Calculations on WMo [Cmmm] (+2.4% biaxial strain in the (100) plane, other dimensions held) with LDA (remark: without LO-TO splitting) yield an ω$_{max}$(Γ) of 223 cm^-1.
Calculations on SnZrSr$_{2}$O$_{6}$ [P4/mmm] with r2SCAN yield a ΔH$_{f}$ of -3.0 eV/atom.
Calculations on half-Heusler MgAuSn [F-43m] (at 6 GPa) with PBE+D3(BJ) yield a DOS near E$_{F}$ (about ±0.2 eV) of 0.310 states/eV per atom and a mean Fermi velocity ⟨v$_{F}$⟩ of 11.04 10⁵ m/s.
With r2SCAN, we obtain for GeSn2N4 [Pm] (at 4 GPa) an average electron effective mass of 0.17 m0.
With GW (G₀W₀@LDA), we obtain for rock-salt CaS [Fm-3m] (-0.75% biaxial strain in the (001) plane) a calculated E$_{g}$ of 4.2 eV. When unstrained CaS (Fm-3m) is measured, the band gap is 4.4 eV.
With PBEsol, we obtain for double perovskite TaGaSr$_{2}$O$_{6}$ [Fm$\bar{3}$m] (+2% equibiaxial strain in (110)) a static dielectric constant ε$_{0}$ of 46. In the lab, unstrained TaGaSr2O6 (complex perovskite) shows a static permittivity of 27 (at microwave frequency).
Calculations on GaInO$_{3}$ [P6$_{3}$/mmc] with PBE yield a shear modulus (VRH average) of 72.63 GPa, a Hill Young's modulus E$_{H}$ of 190.3 GPa, a C11 of 256.4 GPa, a C12 of 133.9 GPa and a C13 of 118.4 GPa.
Calculations on ScCuO$_{2}$ [P$\bar{6}$m2] with PBEsol yield a density of 4.869 g/cm³, a mean nearest-neighbor separation of 2.088 Å, a lattice parameter a of 3.617 Å, a unit cell dimension c of 4.230 Å and an average nearest-neighbor distance at the 4-coordinate Sc site of 2.095 Å.
With PW91, we obtain for ScKO$_{2}$ [R$\bar{3}$m] ((0001)-plane biaxial strain: +1.6%, cell clamped out of plane) a calculated E$_{g}$ of 3.7 eV.
Calculations on W2MoO9 [Cmmm] (+2% biaxial strain in the (001) plane, other dimensions held) with PBEsol (remark: doubtful: the gap is so narrow that the bands may be inverted) yield a directional harmonic mean hole mass ⟨1/m$_{h}$*⟩⁻¹ of 1.891 m0.
Calculations on SrZrO3 [Imma] with PBEsol (remark: doubtful) yield a directional harmonic mean hole mass ⟨1/m$_{h}$*⟩⁻¹ of 2.233 m0.
With PBEsol, we obtain for Sn$_{2}$GeSi$_{3}$N$_{8}$ [Pm] a lattice parameter a of 7.987 Å, a lattice parameter b of 3.093 Å, a unit cell dimension c of 8.002 Å, a density of 4.806 g/cm³, a mean nearest-neighbor separation of 1.791 Å and an interaxial angle β in the conventional cell of 117.8 deg.
With PBEsol, we obtain for GaAlSb2 [Cm] a V/N of 29 Å³/atom.
With PBE+D3(BJ), we obtain for cinnabar (HgS) [P3221] (-2% biaxial strain in the (0001) plane) a lowest zone-center optical phonon frequency (negative if imaginary) of 33.14 cm^-1.
With MACE-MPA-0 (machine-learned potential), we obtain for PbSn [R-3m] (-1.5% biaxial strain in the (10-10) plane) (remark: without LO-TO splitting) an ω$_{max}$(Γ) of 83 cm^-1.
Calculations on cubic WO$_{3}$ with PBE yield a V/N of 14 Å³/atom. When WO3 (P21/c) is measured, the volume is 13.22 Å³/atom (diffraction).
With MS2, we obtain for Zn$_{4}$S$_{3}$O [P$\bar{4}$3m] a calculated E$_{g}$ of 1.3 eV.
Calculations on PdPtTe2 [Pmmm] (-1.5% uniaxial strain along [001]) with PBE yield a V/N of 28 Å³/atom.
With rVV10, we obtain for CuH$_{4}$CoO$_{4}$ [P$\bar{1}$] a shear modulus (VRH average) of 25.41 GPa, a Hill Young's modulus E$_{H}$ of 65.95 GPa, a largest local spin magnetic moment μ$_{spin}$ of 2.550 μB and a ν (Hill average) of 0.298.
With HSE06, we obtain for SnRbCsI$_{6}$ [F$\bar{4}$3m] a calculated E$_{g}$ of 1.0 eV.
With PET-OMat-S (machine-learned potential), we obtain for monteponite (CdO) a bulk modulus B of 123 GPa. Experiment gives CdO (Fm-3m) a bulk modulus of 140 GPa.
Calculations on scheelite-type TaYO$_{4}$ with PET-OMAD-S (machine-learned potential) yield a lowest zone-center optical phonon frequency (negative if imaginary) of 72.02 cm^-1.
Calculations on a two-dimensional crystal of LiBr (under an in-plane biaxial strain of +1.6%) with PBE+D4 yield an electron affinity (EA) of 1.9 eV.
Calculations on GaIn$_{3}$SbAs$_{3}$ [R3m] (+0.5% equibiaxial strain in (0001)) with PBE yield an energy relative to the unstrained structure of 0.453 meV per atom and an average in-plane stress (tensile positive) of 0.511 GPa.